First-principles data

- rhombohedral TiTa4C5 (R-3m), Ta-site vanadium (site 2 of 2), 1 out of 16: PBEsol density of states within about 0.4 eV of the Fermi level 0.321 states/eV per atom
- rhombohedral CuSr2Si (R3m): PET-OMAD-S (machine-learned potential) (remark: without LO-TO splitting) top optical phonon 270 cm⁻¹
- tetragonal TlNaO2 (I41/amd), (101) surface plane, 8.5 Å thick layer: WC (remark: doubtful: it includes the strain energy of another functional's geometry) surface energy 0.62 J/m²
- orthorhombic MoHf20Ge11 (Amm2): r²SCAN+SOC density of states within about 0.4 eV of the Fermi level 0.547 states/eV per atom
- VIr2 (I41/amd), (101) surface, 7.4 Å film: vdW-DF2 work function 5.00 eV
- YLu3S4Te2 (C2): PET-OMat-S (machine-learned potential) volume 28.9 Å³ per atom
- tetragonal ordered PbSe0.5Te0.5 (P4/nmm), (101) surface plane, 8.4 Å thick layer: r2SCAN ionization potential 4.54 eV
- monoclinic CdCs2AsH (P21/m): PBEsol lowest optical phonon at the zone centre (negative if imaginary) 30.33 cm⁻¹
- tetragonal Zr3GeO8 (I-42m), Sr_Zr defect (8-fold site), 1 out of 6: PBEsol computed widest gap near the Fermi level 3.880 eV, computed gap between filled and empty levels 0.000 eV
- orthorhombic WYN3 (Ama2), (010) surface plane, 21.7 Å thick layer: HSE12 computed band gap 2.79 eV
- CsScCdBr6 (P312), (11-20) surface, 10.5 Å film: PBEsol mean distance to the nearest neighbour 2.667 Å, distance between the film's outermost nuclei 10.65 Å, shortest distance between two atoms 2.454 Å
- Ba2Au4Ga3Sn (P-4m2): SOGGA11 density of states within about 0.4 eV of the Fermi level 0.474 states/eV per atom
- orthorhombic NiNbGe (Pnma), (010) surface plane, 5.6 Å thick layer: SG4 density of states within about 0.2 eV of the Fermi level 0.810 states/eV per atom
- tetragonal Bi2AuY (P4/nmm): PBEsol energy of formation -0.57 eV per atom
- orthorhombic ordered Ge0.4Si0.6C (Imm2): LDA density of states within about 0.4 eV of the Fermi level 0.128 states/eV per atom
- CoNi3Cu2, (0001) film, about 12 Å thick, with Pd for the outermost Ni: HSE06 (remark: doubtful: the run may have ended in a false, metastable or unconverged electronic or spin state) density of states within about 0.2 eV of the Fermi level 0.260 states/eV per atom, spin polarisation near the Fermi level -20.82 %, largest spin moment on one atom 2.405 μB
- Fr2RbSb (P63/mmc), (0001) surface, 18.0 Å film: PBEsol surface energy 0.12 J/m²
- LiTl2TiCl6 (P-3m1): PBEsol volume 24.4 Å³ per atom
- monoclinic MoZrPdSe6 (Cm), neutral Va_Se defect (site 1 of 6), supercell size: 27 atoms: r²SCAN+rVV10 mean outward shift of the defect site's first shell of neighbours 0.109 Å, largest shift of a host atom 0.284 Å
- trigonal In3Se2S (P3m1), neutral Va_Se defect (site 1 of 4), 48-atom host supercell, chemical potentials taken from the elemental phases: r²SCAN+D3(BJ) defect formation energy 2.66 eV
- cubic Ag3CdCa4 (Im-3m): MS-B86bl density of states within about 0.4 eV of the Fermi level 0.679 states/eV per atom
- tetragonal ordered Cd0.5Zn0.5S (I-42d): PBEsol shear modulus (Hill average) 24.83 GPa, Young's modulus (Hill average) 66.60 GPa, elastic constant C11 90.63 GPa, elastic constant C12 60.72 GPa, elastic constant C13 59.93 GPa, elastic constant C33 86.35 GPa
- trigonal Mo3WTaN5 (P3m1), Cr_W defect, 1 out of 4: HSE06 (remark: doubtful) substitution energy -1.16 eV
- tetragonal CoRh (I41/amd): PBEsol energy of formation 0.08 eV per atom
- tetragonal Ga4Zn3AuY2 (P-4m2): HISS density of states within about 0.4 eV of the Fermi level 0.260 states/eV per atom
- rhombohedral RhMg2Sr (R3m), (11-20) surface plane, 11.5 Å thick layer: HSE06 (remark: doubtful: it includes the strain energy of another functional's geometry) surface energy 0.74 J/m²
- rhombohedral ordered In0.5Ga0.125Al0.375Sb (R3m), Pb_In defect (site 1 of 2), 1 out of 8: r2SCAN lattice constant a 9.028 Å, lattice constant c 22.17 Å, mean distance from the doped site to its 4 nearest neighbours 2.934 Å, change in volume per atom 1.331 %
- monoclinic La4B2O4N (Cm): PBEsol mean distance from N to its nearest neighbour 1.483 Å, mean distance from O to its nearest neighbour 1.741 Å
- ScNi5Ga7 (C2), neutral Ga vacancy (next to 7 Ga, 6 Ni and 1 Sc), 26-atom cell, from the pure elements: HSE06 (remark: doubtful: it includes the strain energy of another functional's geometry) defect formation energy 1.13 eV
- AgAlTe2 (I-42d), Sn substituting for Ag, 1 in 8: HSE06 computed widest gap near the Fermi level 0.974 eV, computed gap between filled and empty levels 0.000 eV [experimental value: undoped AgAlTe2 (I-42d): band gap 2.27 eV (300 K, room-temperature measurement quoted from Tell et al.)]
- hexagonal Mo6BaTe6 (P-6), Sn_Mo defect (site 1 of 2), 1 out of 12: PBE0 computed widest gap near the Fermi level 1.151 eV, computed gap between filled and empty levels 1.151 eV
- LiRaAgAs2 (I-4m2), Sb substituting for As, 1 in 10: PET-MAD-S 1.6 (machine-learned potential) substitution energy 0.26 eV